{"formula": "Li2RhGa", "sg": "F-43m", "case": "-1.5% biaxial strain in the (001) plane", "xc": "PBEsol", "theoretical band gap [eV]": 0.00}
{"formula": "Nb4VC5", "sg": "R-3m", "xc": "PBE", "density of states within about 0.2 eV of the Fermi level [states/eV per atom]": 0.421}
{"formula": "SnWO₅", "sg": "Pm, No. 6", "case": "+1.6% biaxial strain in the (001) plane, other dimensions held", "xc": "PBEsol", "hole mass (harmonic mean over directions) [m_e]": 2.066, "mean in-plane stress, positive in tension [GPa]": 6.133}
{"formula": "2H-GaSb", "case": "started as Cmc21", "xc": "PBEsol", "volume [Å³/atom]": 28.5}
{"formula": "ordered Mo₀.₂₅W₀.₇₅", "sg": "Fm3̄m, No. 225", "xc": "PBE", "remark": "doubtful", "mean Fermi velocity [10⁵ m/s]": 5.244}
{"formula": "Ta₃Mo₅", "sg": "Pmmm, No. 47", "case": "+3% biaxial strain in the (010) plane, other dimensions held", "xc": "PET-MAD-S 1.6 (machine-learned potential)", "energy relative to the unstrained cell [meV/atom]": 37.13, "mean in-plane stress, positive in tension [GPa]": 11.48}
{"formula": "Sn₃Se₄S₂", "case": "atomically thin sheet", "xc": "PBEsol", "remark": "doubtful", "mean electron effective mass [m_e]": 0.33}
{"formula": "Y₄As₂Se₃", "sg": "P6̄m2, No. 187", "xc": "MACE-MPA-0+D3(BJ) (machine-learned potential)", "formation energy [eV/atom]": -1.39}
{"formula": "Ag2PbTiO4", "sg": "P-3m1", "case": "at 4 GPa", "xc": "revPBE", "density of states within about 0.2 eV of the Fermi level [states/eV per atom]": 0.490, "spin polarisation near the Fermi level [%]": 50.83, "largest spin moment on one atom [μB]": 0.673}
{"formula": "InBi", "sg": "Pm-3m", "xc": "PW91", "remark": "doubtful: it includes the strain energy of another functional's geometry", "energy relative to the F-43m structure [meV/atom]": 71.21}
{"formula": "Al₂GaAs₃", "sg": "I4̄m2, No. 119", "case": "+3% biaxial strain in the (110) plane, other dimensions held", "xc": "HSE06@PBE", "theoretical band gap [eV]": 1.71}
{"formula": "MgRuO3", "sg": "R-3", "xc": "PBE", "lattice constant a [Å]": 5.105, "lattice constant c [Å]": 14.31, "density [g/cm³]": 5.346, "mean distance to the nearest neighbour [Å]": 2.022, "shortest distance from Ru to another atom [Å]": 2.022}
{"formula": "GaAl₅Sb₆", "sg": "P3m1, No. 156", "xc": "PBE", "hole mass (harmonic mean over directions) [m_e]": 0.122}
{"formula": "ordered Ge₀.₅Si₀.₅O₂", "sg": "C2, No. 5", "case": "at 9 GPa", "xc": "PBE0@PBE", "theoretical smallest direct gap [eV]": 7.106}
{"formula": "Ba₂NbSnO₆", "sg": "P4/mmm, No. 123", "xc": "MACE-MPA-0 (machine-learned potential)", "volume [Å³/atom]": 14.8}
{"formula": "Ba2OsInO6", "sg": "Fm-3m", "xc": "HSE06", "remark": "not the ground state", "largest spin moment on one atom [μB]": 2.153}
{"formula": "GaAlNP", "sg": "P3m1", "case": "+1.6% biaxial strain in the (0001) plane", "xc": "PBE", "energy relative to the unstrained cell [meV/atom]": 5.374, "mean in-plane stress, positive in tension [GPa]": 3.346}
{"formula": "LaCrGe₃", "sg": "P6₃/mmc, No. 194", "case": "spins ferromagnetic", "xc": "PBE", "net magnetic moment [μB/atom]": 0.27, "measured": "LaCrGe3 (hexagonal, P63/mmc): saturation moment per atom 0.25 μB"}
{"formula": "AlYO₃", "sg": "P3m1, No. 156", "xc": "SevenNet-l3i5 (machine-learned potential)", "remark": "doubtful: the cell is unstable against strain in DFT", "bulk modulus [GPa]": 84, "measured": "AlYO3 (Pnma): bulk modulus 192 GPa"}
{"formula": "cubic SrTiO₃", "case": "-1% uniaxial strain along [110]", "xc": "r²SCAN+rVV10", "remark": "without LO-TO splitting", "highest zone-center phonon frequency [cm-1]": 557, "measured": "unstrained SrTiO3 (cubic perovskite, Pm-3m): highest zone-centre phonon 546 cm⁻¹ (earlier experimental reports)"}
{"formula": "4H-ZnS", "case": "+1.5% biaxial strain in the (0001) plane, other dimensions held", "xc": "PBEsol", "mean distance to the nearest neighbour [Å]": 2.339, "shortest distance from Zn to its first shell of neighbours [Å]": 2.336, "longest distance from Zn to its first shell of neighbours [Å]": 2.347}
{"formula": "Co3Pt2Cu2", "sg": "I4/mmm", "xc": "PBE", "theoretical band gap [eV]": 0.00}
{"formula": "ScGa3O6", "sg": "Cm", "case": "+2% biaxial strain in the (001) plane", "xc": "PET-OMat-S+D3(BJ) (machine-learned potential)", "volume [Å³/atom]": 11.7}
{"formula": "wurtzite AlN", "sg": "P63mc", "case": "+1.6% uniaxial strain along [11-20]", "xc": "GW (G0W0 from LDA)", "theoretical band gap [eV]": 5.72, "measured": "unstrained AlN (2H, P63mc): band gap 6.2 eV (direct)"}
{"formula": "ordered ZnIn₀.₅Al₁.₅", "sg": "Fmm2, No. 42", "case": "on the lattice of Cu2InAl3", "xc": "PBEsol", "mean distance to the nearest neighbour [Å]": 2.572, "mean distance from the Zn site to its 10 nearest neighbours [Å]": 2.612}
{"formula": "Sb₂Te₃", "sg": "R3̄m, No. 166", "xc": "PET-OMat-S+D3(BJ) (machine-learned potential)", "lowest optical phonon at the zone centre (negative if imaginary) [cm⁻¹]": 49.89}
{"formula": "alpha-Mg3Bi2", "sg": "P-3m1", "xc": "PBEsol", "remark": "doubtful", "shear modulus (Hill average) [GPa]": 16.05, "Young's modulus (Hill average) [GPa]": 42.36, "elastic constant C11 [GPa]": 62.47, "elastic constant C12 [GPa]": 33.85, "elastic constant C13 [GPa]": 21.94, "elastic constant C33 [GPa]": 72.33, "measured": "shear modulus 13.4 GPa (resonant ultrasound spectroscopy), Young's modulus 36 GPa (by resonant ultrasound spectroscopy)"}
{"formula": "TiSiC₂", "sg": "P3m1, No. 156", "xc": "PET-OMat-S (machine-learned potential)", "lowest optical phonon at the zone centre (negative if imaginary) [cm⁻¹]": 103.4}
{"formula": "LiCa₂Tl", "sg": "Fm3̄m, No. 225", "xc": "r2SCAN", "elastic constant C44 [GPa]": 31.19, "Poisson's ratio (Hill average)": 0.196, "longitudinal speed of sound in a polycrystal [km/s]": 3.718, "transverse speed of sound in a polycrystal [km/s]": 2.286, "elastic Debye temperature [K]": 246.2}
{"formula": "SrZrO₃", "sg": "I4/mcm, No. 140", "case": "on the lattice of BaZrO3", "xc": "PBE", "mean electron effective mass [m_e]": 0.66}
{"formula": "cubic RbCdF₃", "xc": "GW (G0W0 from PBEsol)", "theoretical band gap [eV]": 6.07}
{"formula": "CoPdNi₂", "sg": "C2/m, No. 12", "xc": "r2SCAN", "net magnetic moment [μB/atom]": 0.95}